1. Pb2NiO4 (space group P4122): r²SCAN+U cell volume per atom 14.6 A^3/atom
2. CdAlGe3Si3AsS (space group R3m), (11-26) surface: r2SCAN meta-GGA surface energy 1.05 J m-2
3. Rb2BaSnTe4 (space group I-42m): r²SCAN+rVV10 shear modulus of elasticity 4 GPa, Young's modulus (Y) 12 GPa
4. Zn3Te2S (space group Cc), (101) surface: r2SCAN meta-GGA surface energy 0.35 J m-2
5. LiCu2Al4 (space group R-3m): r²SCAN, from the optical spectrum Drude plasma energy ħω_p 6.29 eV
6. Li2Ti2NiPdIn2 (space group P-4m2): HSE06 hybrid DFT computed electronic band gap 0.59 eV
7. Mg2ScS3 (space group P-3m1): r²SCAN+rVV10 shear modulus of elasticity 60 GPa, Young's modulus (Y) 148 GPa
8. hafnium oxide (space group I4/m): PBE0 cell volume per atom 16.9 A^3/atom; vs measured: HfO2 (P21/c): volume = 11.53 Å³/atom (diffraction)
9. trifluorosulfonium tetrafluoroborate (space group Pnma): optB86b-vdW cell volume per atom 12.9 A^3/atom; vs measured: volume = 13.77 Å³/atom (diffraction)
10. Sr4BiAsO (space group I4mm): HSE06 hybrid DFT computed direct band gap 1.71 eV
11. K2Be2Si3O9 (space group P21/c): r2SCAN meta-GGA (remark: without LO-TO splitting) highest-frequency Γ mode without LO–TO splitting 1167 cm^-1
12. BaPtBi (space group P-6m2): r²SCAN+rVV10 bulk modulus K 57 GPa